Computed values

Calculations on Fe2Al3 in I4/mmm with DFT-LDA yield a density of states within about 0.4 eV of the Fermi level of 0.941 states/eV per atom and a largest spin moment on one atom of 0.001 μB.
Calculations on Pd3Al in I4/mcm with r2SCAN+SOC yield a density of states within about 0.4 eV of the Fermi level of 0.518 states/eV per atom.
With PBEsol+SOC, we obtain for Ti2CuAl8 in P4/mmm a density of states within about 0.4 eV of the Fermi level of 0.506 states/eV per atom.
Calculations on Pd3Mg in R-3m with DFT (r2SCAN) yield a density of states within about 0.4 eV of the Fermi level of 0.779 states/eV per atom and a highest zone-centre vibration of the computed cell of 254.8 cm⁻¹.
With hybrid DFT (HSE06), we obtain for ScIr3B2 in #191 a density of states within about 0.4 eV of the Fermi level of 0.172 states/eV per atom.
With BLYP, we obtain for TaNbMo8 in P-1 a density of states within about 0.4 eV of the Fermi level of 0.559 states/eV per atom.
Calculations on Mn2Fe4AlSn5 in #71 with DFT (PBEsol) yield a density of states within about 0.4 eV of the Fermi level of 0.573 states/eV per atom, a spin polarisation near the Fermi level of -40.90 %, a shear modulus (Hill average) of 71.84 GPa, a Young's modulus (Hill average) of 181.6 GPa, a highest zone-centre vibration of the computed cell of 331.1 cm⁻¹ and a largest spin moment on one atom of 2.410 μB.
Calculations on ordered ZrS1.25Te0.75 in #156 with rVV10 yield a density of states within about 0.4 eV of the Fermi level of 0.359 states/eV per atom, a shear modulus (Hill average) of 16.96 GPa, a Young's modulus (Hill average) of 43.56 GPa, an elastic constant C11 of 93.11 GPa, an elastic constant C12 of 23.71 GPa and an elastic constant C13 of 14.45 GPa.
Calculations on FePd2Pt in P4/mmm with r2SCAN+rVV10 yield a density of states within about 0.4 eV of the Fermi level of 0.709 states/eV per atom, a spin polarisation near the Fermi level of -39.40 %, a largest spin moment on one atom of 3.566 μB and an energy of mixing from FePt3 and FePd3 in the Pm-3m structure of -10.97 meV/atom.
Calculations on ZrTiGe in P4/nmm with DFT-LDA yield a density of states within about 0.4 eV of the Fermi level of 0.841 states/eV per atom.
With optB86b-vdW, we obtain for sodium nickel oxide (NaNiO2) in #14 a density of states within about 0.4 eV of the Fermi level of 0.318 states/eV per atom, a spin polarisation near the Fermi level of 72.14 % and a largest spin moment on one atom of 0.709 μB. When NaNiO2 (monoclinic Jahn-Teller distorted layered structure, C2/m) is measured, the ordered moment is 1 μB (powder, for Ni, neutron diffraction).
Calculations on V8SiGe3 in P422 with DFT (r2SCAN) yield a density of states within about 0.4 eV of the Fermi level of 0.866 states/eV per atom.
With DFT (r2SCAN), we obtain for La4Zn4As3P in #44 a density of states within about 0.4 eV of the Fermi level of 0.359 states/eV per atom, a highest zone-centre vibration of the computed cell of 300.8 cm⁻¹ and an energy of mixing from LaZnAs and LaZnP in the P63/mmc structure of 3.382 meV/atom.
With DFT (PBEsol), we obtain for Ag4SiGeSe2S4 in #8 a density of states within about 0.4 eV of the Fermi level of 0.103 states/eV per atom, a highest zone-centre vibration of the computed cell of 539.7 cm⁻¹ and an energy of mixing from Ag4SiGeSe6 and Ag4SiGeS6 in the Cm structure of -14.28 meV/atom.
Calculations on Ti2LiSn in Cmmm with hybrid DFT (HSE06) yield a density of states within about 0.4 eV of the Fermi level of 0.705 states/eV per atom.
Calculations on NbSSe in #156 with rVV10 yield a density of states within about 0.4 eV of the Fermi level of 0.739 states/eV per atom.
With SOGGA, we obtain for SrCaY2Au4Zn4 in C2/m (remark: doubtful: the average over energy may be far from the value at the Fermi level itself, and can even change the other way) a density of states within about 0.4 eV of the Fermi level of 0.624 states/eV per atom.
With DFT (PBEsol), we obtain for Co5PtCu6 in #189 a density of states within about 0.4 eV of the Fermi level of 1.028 states/eV per atom, a spin polarisation near the Fermi level of -60.68 %, a shear modulus (Hill average) of 72.41 GPa, a Young's modulus (Hill average) of 193.6 GPa, a highest zone-centre vibration of the computed cell of 276.9 cm⁻¹ and a largest spin moment on one atom of 1.639 μB.
Calculations on TaNb3P3N in #8 with DFT-LDA yield a density of states within about 0.4 eV of the Fermi level of 0.226 states/eV per atom.
Calculations on pyrochlore Lu2V2O7 (-1.2% strain applied along the [110] axis) with DFT (PBEsol) yield a density of states within about 0.4 eV of the Fermi level of 0.477 states/eV per atom, a spin polarisation near the Fermi level of 97.70 %, a largest spin moment on one atom of 0.882 μB, an energy relative to the unstrained cell of 1.133 meV/atom and a uniaxial stress, positive in tension of -2.863 GPa. Experimentally, unstrained Lu2V2O7 (Fd-3m) has an ordered moment of 0.95 μB (powder, for V, 5 K, SQUID saturation moment per V).
Calculations on Y4RuCo in #97 with MS0 yield a density of states within about 0.4 eV of the Fermi level of 0.992 states/eV per atom.
With DFT-LDA, we obtain for NiPt3Al8 in #221 a density of states within about 0.4 eV of the Fermi level of 0.403 states/eV per atom.
With GFN1-xTB (tight binding), we obtain for AlB6N4P3 in #160 (+3% (0001) biaxial strain, out-of-plane dimension fixed) a density of states within about 0.4 eV of the Fermi level of 0.022 states/eV per atom, an energy relative to the unstrained cell of 24.64 meV/atom and a mean in-plane stress, positive in tension of 13.28 GPa.
Calculations on Co8Al3C in #89 (at the lattice parameters of W8Al3C) with DFT (PBEsol) yield a density of states within about 0.4 eV of the Fermi level of 1.451 states/eV per atom, a spin polarisation near the Fermi level of -71.66 % and a largest spin moment on one atom of 1.442 μB.